La4AgAuCu2Se8 [P2]
functional: SevenNet-0 (machine-learned potential)
volume: 25.3 Å³/atom

Y2In [P63/mmc]
functional: vdW-DF-C09
volume: 27.2 Å³/atom
measured: volume = 28.26 Å³/atom (diffraction)

trigonal B1 In1 N1 P1 [P3m1]
functional: PBE
volume: 14.1 Å³/atom

tetragonal Li1 P1 Te4 Zn1 [I-4]
functional: PET-OMAD-S (machine-learned potential)
volume: 30.5 Å³/atom

tetragonal As1 Br2 Ca2 P1 Sr2 [I4/mmm]
functional: PBEsol
volume: 27.9 Å³/atom

tetragonal As1 Ga2 N1 [P-4m2]
functional: PBE
volume: 17.5 Å³/atom

theta-Al2O3 [C2/m]
functional: PET-OMAD-S (machine-learned potential)
volume: 9.4 Å³/atom
measured: volume = 9.37 Å³/atom (diffraction)

α-Ta2C
functional: PET-OMat-S (machine-learned potential)
volume: 13.9 Å³/atom
measured: volume = 13.77 Å³/atom (293 K, diffraction)

In2Ga3PAs4 [R3m]
functional: PET-OMAD-S (machine-learned potential)
volume: 24.4 Å³/atom

RbAlHf2S6 [P4/mmm]
functional: SevenNet-l3i5+D3(BJ) (machine-learned potential)
volume: 24.9 Å³/atom

Cs2Cd2Cl3Br3 [P-6m2]
functional: PET-OMAD-S (machine-learned potential)
volume: 31.9 Å³/atom

Ge-I
functional: Tersoff (force field)
volume: 22.6 Å³/atom
measured: volume = 22.64 Å³/atom (298 K, diffraction)